Calculated properties

Compound & Symmetry & System & Theory & Volume [Å^3/atom] & observed \\
\hline
rhombohedral lanthanum aluminium oxide & - & under biaxial strain of -4.5% in the (0001) plane & PBEsol+D3(BJ) & 9.9 & unstrained LaAlO3 (R-3c): volume = 11.05 Å³/atom (diffraction) \\
Ta (elemental tantalum) & Im$\bar{3}$m & +2.4% axial strain in the [111] direction & DFT-PBEsol & 17.8 & unstrained Ta (Im-3m): volume = 18.01 Å³/atom (diffraction) \\
CuAu-type InMg & - & - & DFT-HSE06 & 23.0 & volume = 23.03 Å³/atom (diffraction) \\
RuMo2Al & Ama2 & - & PET-MAD-S 1.6 (machine-learned potential) & 14.9 & - \\
NiB (nickel monoboride) & P6$_3$/mmc & - & DFT-PBEsol & 8.3 & NiB (Cmcm): volume = 8.02 Å³/atom (diffraction) \\
AuPS$_2$ & Cm & +2.4% axial strain in the [001] direction & PBEsol+D3(BJ) & 20.1 & - \\
1T-MnO2 & P-3m1 & - & BEEF-vdW & 11.5 & MnO2 (P42/mnm): volume = 9.24 Å³/atom (diffraction) \\
2H-tungsten(IV) selenide & P6$_3$/mmc & - & GFN1-xTB (tight binding) & 18.9 & volume = 20.15 Å³/atom (diffraction) \\
LiRbK$_2$OI$_2$ & I4mm & - & DFT-HSE06 & 35.4 & - \\
MgIn$_2$Se$_2$Te$_2$ & C2 & - & DFT-PBEsol & 31.3 & - \\
indium orthovanadate-III & - & - & DFT (LDA) & 13.2 & volume = 13.53 Å³/atom (diffraction) \\
YMgRh2Ge2 & P-3m1 & - & PET-OMat-S (machine-learned potential) & 17.7 & - \\
ilmenite-type zinc tin trioxide & - & - & DFT-PBEsol & 11.4 & - \\
Ba$_3$SrNb$_2$O$_9$ & P$\bar{3}$m1 & - & DFT-HSE06 & 15.6 & Ba3SrNb2O9 (P63/mmc): volume = 16.33 Å³/atom (diffraction) \\
ordered Ba$_{0.25}$Ca$_{0.75}$Se & Cmmm & - & SevenNet-l3i5+D3(BJ) (machine-learned potential) & 28.1 & - \\
Rh5Zn & P4/mmm & +0.8% biaxial strain in the (001) plane & SevenNet-0 (machine-learned potential) & 14.3 & - \\